Calculated properties

Li2MgAg4Zn in C2/m was studied in r2SCAN, where its density of electronic states g(E) within roughly 0.4 eV on either side of the Fermi level equals 0.288 states/eV per atom.
Within LDA, a neutral niobium-site vacancy in VNbS4 in P-6m2 (24-atom supercell) is found to have a density of electronic states g(E) within roughly 0.4 eV on either side of the Fermi level of 0.651 states/eV per atom, a net spin magnetization integrated over the cell of 0.022 μ_B and a maximum local spin moment of 0.006 μ_B.
A neutral Zn interstitial in Hf3ZnN in Cmcm (30-atom cell) was studied in r2SCAN, where its density of electronic states g(E) within roughly 0.4 eV on either side of the Fermi level equals 0.496 states/eV per atom.
Within LDA, neutral tin on the germanium site (next to 3 Si) in Sn2Si3C2Ge3 in Cm (30-atom supercell) is found to have a density of electronic states g(E) within roughly 0.4 eV on either side of the Fermi level of 0.179 states/eV per atom.
Within vdW-DF-cx, ordered Ta0.2Nb0.8N in Amm2 is found to have a density of electronic states g(E) within roughly 0.4 eV on either side of the Fermi level of 0.144 states/eV per atom.
Within r2SCAN, C14 ZrMn2 in P63/mmc is found to have a density of electronic states g(E) within roughly 0.4 eV on either side of the Fermi level of 0.875 states/eV per atom, an electron spin polarization in an energy window around E_F of 15.67 % and a maximum local spin moment of 2.253 μ_B.
V substituting for Mo (site 1 of 2) in NbWMo2S8 in Pmm2 (1 in 4) was studied in r2SCAN (remark: doubtful), where its density of electronic states g(E) within roughly 0.4 eV on either side of the Fermi level equals 0.288 states/eV per atom.
CoWP in Pnma was studied in PBEsol, where its density of electronic states g(E) within roughly 0.4 eV on either side of the Fermi level equals 0.618 states/eV per atom.
Within r2SCAN, a neutral silicon-site vacancy (site 1 of 8) in Si4C in Cm (30-atom supercell) is found to have a density of electronic states g(E) within roughly 0.4 eV on either side of the Fermi level of 0.166 states/eV per atom.
fcc Ni was studied in r2SCAN, where its density of electronic states g(E) within roughly 0.4 eV on either side of the Fermi level equals 1.204 states/eV per atom, its electron spin polarization in an energy window around E_F equals -77.30 % and its maximum local spin moment equals 0.737 μ_B. When it is measured, the ordered moment is 0.62 μB (for Ni, neutron scattering).
Within PBEsol, NbSnS2 in P63/mmc is found to have a density of electronic states g(E) within roughly 0.4 eV on either side of the Fermi level of 0.322 states/eV per atom.
Within PBEsol, a neutral rhenium-site vacancy (site 2 of 2) in ZrRe2 in P63/mmc (36-atom supercell) is found to have a density of electronic states g(E) within roughly 0.4 eV on either side of the Fermi level of 0.933 states/eV per atom.
Within PBEsol, Pt6Si2Ge in P-6 is found to have a density of electronic states g(E) within roughly 0.4 eV on either side of the Fermi level of 0.226 states/eV per atom.
Within PBEsol, a neutral As vacancy in Ga2NAs in P3m1 (36-atom cell) is found to have a density of electronic states g(E) within roughly 0.4 eV on either side of the Fermi level of 0.139 states/eV per atom.
Within rev-vdW-DF2, ordered Sn0.5Ge0.5C in P21/m is found to have a density of electronic states g(E) within roughly 0.4 eV on either side of the Fermi level of 0.075 states/eV per atom.
Within PBE, chlorine incorporated on the oxygen sublattice (site 1 of 3) in TiV3O8 in Cmmm (site fraction 1/16) is found to have a density of electronic states g(E) within roughly 0.4 eV on either side of the Fermi level of 0.421 states/eV per atom, an electron spin polarization in an energy window around E_F of 84.02 %, a net spin magnetization integrated over the cell of 6.997 μ_B and a maximum local spin moment of 0.990 μ_B.